Simulation summary

* ZrSn3S8 (P2/m), sheet, 2 layers: LAK ionization potential (IP) 7.09 eV
* TiMoC2 (R-3m), B substituting for C, 1 in 14: GGA-PBEsol ΔE_sub 0.12 eV
* ZnO, N replacing O (N(O)), 1 out of 18: GGA-PBE net spin magnetisation per cell 0.987 Bohr magnetons, maximum atom-resolved spin moment 0.339 Bohr magnetons
* Si3CGe2 (11-20) surface (P3m1), d_slab = 5.4 Å: GGA-PBE workfunction 4.79 eV
* Co2SiGe (P4/mmm): GGA-PBEsol D_calc 8.092 g/cm3, average nearest-neighbour interatomic distance 2.442 Å, average nearest-neighbor distance around Si (CN = 8) 2.442 Å, average nearest-neighbor distance around Ge (CN = 8) 2.442 Å
* PdGa2Al2Ge (11-20) surface (R3m), d_slab = 6.4 Å: GGA-PBEsol average nearest-neighbour interatomic distance 2.536 Å, height difference between the highest and lowest nuclei in the film 4.848 Å, closest atom–atom distance 2.485 Å
* full-Heusler Co2MnSi (110) surface, d_slab = 5.9 Å: LDA workfunction 4.67 eV
* AuTlI4 (P2_1/c), ultrathin sheet, 1-layer-thick film: HSEsol calculated direct gap Eg,dir 1.378 eV
* Sr2N (11-20) surface (R-3m), d_slab = 5.7 Å: r2SCAN+D3(BJ) (remark: doubtful: it includes the strain energy of another functional's geometry) surface energy per unit area 0.82 J m-2
* Y10Ge3Si3 (P-62m), neutral missing Y atom (v(Y)) (next to 3 Ge), pure-element reservoirs, 32-atom supercell: GGA-PBEsol (remark: doubtful: it includes the strain energy of another functional's geometry) ΔEf 3.29 eV
* clinopyroxene MgGeO3 (C2/c), Li replacing Mg (Li(Mg)) (site 1 of 2), with 25% lithium: LDA calculated largest Eg near the Fermi energy 2.264 eV, calculated energy of the lowest unoccupied state relative to the highest occupied state 0.223 eV [experimental value: undoped MgGeO3 (Pbca): optical gap = 5.68 eV (polycrystal, 295 K, diffuse reflectance)]
* Mg3Al2O6 (R3m), neutral missing Al atom (v(Al)) (6-fold site), pure-element reservoirs, 44-atom supercell: revPBE+D3(BJ) (remark: doubtful: it includes the strain energy of another functional's geometry) ΔEf 10.91 eV
* SnGeS2 (Pmc2_1), ultrathin sheet, 2 monolayers: HSE06@PBE (remark: doubtful) CBM depth below vacuum 2.93 eV
* Ga2InN3 (P-3m1), neutral F interstitial, 24-atom cell, from the pure elements: SevenNet-0+D3(BJ) (machine-learned potential) ΔEf 0.35 eV
* RuNiAl2 (110) surface (P4/mmm), d_slab = 8.4 Å: GGA-PBE workfunction 4.80 eV
* Sn4Pt4S8Te3Se5 (Cm): PBE+D3(BJ) calculated band gap 0.00 eV
* bcc Fe: EAM (force field) cell volume per atom 11.8 Å^3/atom [experimental value: volume = 11.70 Å³/atom (8 K, diffraction)]
* InP: GGA-PBE cell volume per atom 26.5 Å^3/atom [experimental value: volume = 25.41 Å³/atom (diffraction)]
* Ga2AlAsSb2 (010) surface (Imm2), d_slab = 8.6 Å: GGA-PBE ionization potential (IP) 4.68 eV
* Cd2Zn3Te5 (I-4m2), I replacing Te (I(Te)) (site 2 of 3), with 20% iodine: GGA-PBEsol unit-cell edge length a 4.408 Å, length of lattice vector c 33.09 Å, mean dopant–neighbour distance over the 4 closest atoms 2.984 Å, relative variation of the volume per atom 5.949 %
* ZrTi2Se6, ultrathin sheet: GGA-PBE average nearest-neighbour interatomic distance 2.592 Å, distance between the outermost atomic planes 3.122 Å, unit-cell edge length a 6.284 Å, average nearest-neighbor distance around Ti (CN = 6) 2.581 Å, average nearest-neighbor distance around Zr (CN = 6) 2.678 Å
* Ti2S3Se (Cm): PBE+D3(BJ) formation enthalpy -1.21 eV/atom
* Al, (0001) slab, about 12 Å thick, with indium in place of the outermost aluminum: LDA density of states within about 0.2 eV of the Fermi energy 0.449 states/eV per atom
* α-Si3N4, S replacing N (S(N)) (site 2 of 4), 1 out of 16: PBE+D3 (remark: doubtful: it includes the strain energy of another functional's geometry) ΔE_sub 5.96 eV